Calculated properties

Formula	Symmetry	System	Theory	Remark	Result	measured
polar orthorhombic (Pca21) HfO2 with Gd on 6.25% of the cation sites and compensating vacancies on 1.56% of the O sites	-	(111) film at -2% biaxial strain, one quasi-random Hf30Gd2O63 cell	DFT (LDA)	not checked against measurements	lattice parameter a 5.150 Å; b lattice parameter 4.962 Å; c-axis lattice parameter 5.009 Å	-
La2BiN	P4/nmm	-	DFT-r2SCAN	without dispersion, so weakly bound layers or chains may lie too far apart	lattice parameter a 4.833 Å; c-axis lattice parameter 9.562 Å	a = 4.806, c = 9.483 Å
polar orthorhombic ZrO2 containing Ce on 12.5% of the cation sites in a planar arrangement, adjacent cation planes normal to the b axis being filled in turn	-	Zr28Ce4O64 cell at its equilibrium lattice parameters	DFT-r2SCAN	-	lattice parameter a 5.319 Å; b lattice parameter 5.127 Å; c-axis lattice parameter 5.156 Å	-
rutile TiO2/HfO2 (100) superlattice	-	alternating slabs of 3 and 3 cation planes, no applied stress, P2, directions indexed on the ideal rutile cell	DFT (LDA)	not checked against measurements	lattice parameter a 4.673 Å; b-axis lattice constant 4.656 Å; c-axis lattice constant 3.094 Å; V_f.u. 33.67 Å^3; max(abs(α − 90°), abs(β − 90°), abs(γ − 90°)) 0.3 deg	-
gadolinium-doped GaN, hexagonal BN-like polymorph with planarity enforced, 8.33% cation-site doping	-	ε_xx = ε_yy = -3% referred to the wurtzite phase's (0001) plane, one SQS realization, Ga44Gd4N48	DFT-PBEsol	not checked against measurements	lattice parameter a 3.142 Å; c-axis lattice parameter 6.076 Å	-
wurtzite-type GaN containing Si at 12.5% of cation sites and charge-balancing cation vacancies at 4.17% of cation sites	-	cell and ions relaxed to zero stress, single Ga40Si6N48 SQS cell	DFT-PBEsol	not checked against measurements	lattice parameter a 3.154 Å; c-axis lattice parameter 5.132 Å	-
Sc-substituted GaN in the rocksalt structure (Sc cation-site fraction 4.17%)	-	cell and ions relaxed to zero stress, single Ga46Sc2N48 SQS cell	DFT-PBEsol	-	lattice parameter a 4.233 Å	-
Pca2₁ HfO2 with 6.25% Ce on the cation sites	-	(001) film, -1% epitaxial strain, one Hf30Ce2O64 SQS supercell	DFT (LDA)	not checked against measurements	lattice parameter a 5.148 Å; b lattice parameter 4.956 Å; c-axis lattice parameter 5.063 Å	-
wz-AlN:Ca,Si with 16.7% Ca and 16.7% Si as percentages of all cation sites	-	(0001) film, 0% epitaxial strain, one Al32Ca8Si8N48 SQS supercell	DFT-PBEsol	not checked against measurements	lattice parameter a 3.187 Å; c-axis lattice parameter 5.080 Å	-
anatase TiO2 co-doped with 1 Ga on Ti and 1 Cl on O sites per 8 formula units	-	lowest-energy configuration found, zero stress, space group P1, axes of the ideal anatase cell with a ≤ b	r²SCAN+rVV10	not checked against measurements	lattice parameter a 3.689 Å; b-axis lattice constant 4.268 Å; c-axis lattice constant 9.328 Å; V_f.u. 36.71 Å^3; max(abs(α − 90°), abs(β − 90°), abs(γ − 90°)) 0.2 deg	-
perovskite phase of BaZrO3	-	(001)-oriented film under -2% biaxial strain, space group I4/mcm, pseudocubic setting with a ≤ b	r²SCAN+rVV10	not checked against measurements	lattice parameter a 4.110 Å; b-axis lattice constant 4.110 Å; c-axis lattice constant 4.251 Å; V_f.u. 71.81 Å^3; mean angle subtended at a shared anion by adjacent octahedral cations 170.9 deg	-
180° DW on (10-10) in wurtzite-type Ga0.630Sc0.370N	-	zigzag IDB* wall, 1 random configuration, cell size 216 sites	r²SCAN+rVV10	-	cell length a (monodomain) 3.316 Å; c-axis lattice constant of the single-domain state 5.179 Å	-